Calculated properties

rhombohedral W<sub>2</sub>CoIr<sub>3</sub> (R-3m); PET-OMat-S (machine-learned potential) (remark: not the ground state); Debye characteristic temperature from elastic data: 397.2 K
monoclinic Sb<sub>4</sub>S<sub>3</sub>Se<sub>3</sub> (P2/m), 2D slab, thickness 1 layer; HSE06@PBE; calculated energy band gap: 0.98 eV; vs experimental value: Sb4S3Se3 (alloy, Pnma): band gap 1.33 eV (nanostructure, optical absorption)
YAlO<sub>3</sub>, thin film exposing the (11-20) face, approx. thickness 11 Å, Se instead of the outermost O; PBE; mean nearest-neighbour (NN) spacing: 2.009 Å; thickness between the outermost atoms: 11.59 Å; shortest interatomic distance between a substituted site and the remainder of the film: 2.441 Å
monoclinic SnCSi<sub>10</sub> (Cm); PET-MAD-S 1.6 (machine-learned potential); G<sub>VRH</sub>: 56.72 GPa; Young's modulus (Voigt–Reuss–Hill average): 140.9 GPa; maximum zone-centre vibrational frequency of the computational cell: 664.1 1/cm; mixing enthalpy with respect to Amm2 SnSi<sub>5</sub> and Amm2 CSi<sub>5</sub>: 8.023 meV/atom
Ba2SnPbS4 (P21); LDA; V/N: 27.7 Å³ per atom
orthorhombic WMoSe<sub>2</sub>Te<sub>2</sub> (Imm2); PBE+D3(BJ); unit-cell edge length a: 3.389 Å; lattice parameter b: 26.75 Å; lattice parameter c: 5.843 Å
orthorhombic RuNiSi<sub>2</sub> (Pmn2<sub>1</sub>), (1 0 0)-oriented surface, 9.0 Å thick; rVV10 (remark: doubtful: it includes the strain energy of another functional's geometry); specific surface energy: 2.15 J/m2
zinc blende HgTe, (1 1 0)-oriented surface, 6.9 Å thick; PBE; electron affinity (EA): 4.07 eV; vs experimental value: HgTe (F-43m): electron affinity 5.5 eV
In2TeSe (Cm), sheet, 1 layer; LDA; calculated smallest direct gap: 1.370 eV
trigonal Al<sub>2</sub>PAs (P3m1), neutral arsenic vacancy defect (Vac<sub>As</sub>), 36-atom supercell, referenced to the pure elements; PBE+D4 (remark: doubtful: it includes the strain energy of another functional's geometry); energy of formation: 4.22 eV
Al8AsPSb6 (Amm2); PET-OMAD-S+D3(BJ) (machine-learned potential); speed of sound (longitudinal, polycrystalline): 4.887 km/s; shear sound speed (polycrystalline): 2.668 km/s; Debye characteristic temperature from elastic data: 298.3 K
Ge-I; PBEsol; bulk modulus: 68 GPa; vs experimental value: bulk modulus 77 GPa (experimental reference value)
cubic Nb<sub>4</sub>CN<sub>3</sub> (Pm-3m); PBEsol; density: 8.310 g/cm3; mean nearest-neighbour (NN) spacing: 2.199 Å; unit-cell edge length a: 4.398 Å; average nearest-neighbor distance around C (CN = 6): 2.199 Å; average nearest-neighbor distance around N (CN = 6): 2.199 Å
orthorhombic Ag<sub>5</sub>CdSn<sub>2</sub> (Pmm2); PBEsol; unit-cell edge length a: 4.734 Å; lattice parameter b: 6.057 Å; lattice parameter c: 5.238 Å
monoclinic Sn<sub>2</sub>Pb<sub>5</sub>GeTe<sub>2</sub>Se<sub>6</sub> (Cm); r²SCAN+rVV10 (remark: doubtful: it includes the strain energy of another functional's geometry); E<sub>form</sub>: -0.46 eV atom⁻¹
monoclinic Ge<sub>7</sub>Si<sub>3</sub> (Cm), phosphorus-for-silicon substitution (P<sub>Si</sub>) (site 2 of 3), 1 of 9 replaced; PBEsol; unit-cell edge length a: 6.889 Å; lattice parameter b: 3.967 Å; lattice parameter c: 16.24 Å; doped-site bond distance d<sub>avg</sub>, averaged over the 4 nearest neighbours: 2.393 Å; atomic volume change ΔΩ/Ω<sub>0</sub>: -0.235 %